First-principles data

When LiBF4 (C2221) is calculated with r²SCAN, the theoretical direct gap Eg^dir is 9.31 eV.
When MgSiAsP (I212121) (gap: HSE06, wavelength: 589, thickness: 500) is calculated with r2SCAN+rVV10, the theoretical Kane energy parameter of the lowest vertical band-to-band transition is 0.03 eV.
When MgMnO2 (R-3m) is calculated with r2SCAN+U, the density is 4.55 g/cm³ and the energy above the convex hull of competing phases is 18 meV atom⁻¹.
We ran r2SCAN+D4 on LuSBr (Pmmn) and found that its total magnetic moment per atom is 0.00 μB per atom.
We ran GGA-PBE on Ca3Pr6Cu2Bi9 (P-3) and found that its formation enthalpy is -0.80 eV/atom.
We ran HSE06 on MgNiTc2O6 (R3) and found that its Heyd–Scuseria–Ernzerhof (HSE06) energy gap Eg is 3.32 eV.
We ran r2SCAN+U on RbCr3O8 (C2/m) and found that its maximum local magnetic moment is 2.30 μ_B, its saturation magnetic polarisation Js is 0.00 T and its magnetic energy difference ΔE = E_other − EFM (lowest-energy other order) is -7 meV per magnetic atom.
When PdSi2Se5 (Pm) is calculated with optB86b-vdW, the atomic volume is 24.7 Å³ per atom.
When Lu4B2O9 (P21/c) is calculated with PBE0, the atomic volume is 11.3 Å³ per atom.
We ran GGA-PBE on CaMnAs (P4/nmm) and found that its atomic volume is 19.8 Å³ per atom.
When MoCl2 (C2/m) (element: Mo) is calculated with r2SCAN+U+V (U and V by linear response), the r2SCAN+U+V max. site moment is 2.59 μ_B.
We ran r2SCAN+rVV10 on YPoCl (Pmmn) and found that its atomic volume is 34.4 Å³ per atom.
When Pb5Fe2O7Cl2 (I4/mmm) is calculated with r²SCAN, the formation enthalpy is -1.39 eV/atom.
We ran r2SCAN+rVV10 on Sr3Zr2O5(O2)2 (Cmc21) and found that its theoretical direct gap Eg^dir is 4.06 eV.
We ran r²SCAN on BaMg4Si3 (P4/mmm) and found that its modulus of rigidity is 48 GPa and its tensile modulus is 112 GPa.
When LiMn5Ge2 (R3m) is calculated with GGA-PBE, the total magnetic moment per atom is 0.25 μB per atom.
When Ca2MnVO6 (P21/c) is calculated with r²SCAN, the formation enthalpy is -2.83 eV/atom.
When ScAuGe (P63mc) is calculated with GGA-PBE, the density is 9.15 g/cm³, the energy above the convex hull of competing phases is -33 meV atom⁻¹, the E_coh is 4.37 eV/atom and the D(EF) is 0.20 per eV per atom.
In experiments on InPS4 (I-4), the band gap is 3.44 eV and the density is 3.16 g/cm³ (tetragonal). We ran r2SCAN0 on InPS4 (I-4) and found that its theoretical direct gap Eg^dir is 4.69 eV and its density is 3.07 g/cm³.
We ran r2SCAN+rVV10 on 3R-NbS2 (R3m) and found that its atomic volume is 19.7 Å³ per atom.
When Li3Fe5S8 (P1) is calculated with r2SCAN+rVV10, the total magnetic moment per atom is 0.19 μB per atom.
We ran HSE06 on LiPO3 (C2221) and found that its theoretical VBM–CBM gap is 7.81 eV.
When LuBiO3 (Cmc21) is calculated with r2SCANh, the theoretical VBM–CBM gap is 3.34 eV.
In the lab, IrGe (Pnma) shows a band gap of 0 eV (a metal, no gap). When IrGe (Cmc21) is calculated with r²SCAN, the theoretical VBM–CBM gap is 0.00 eV.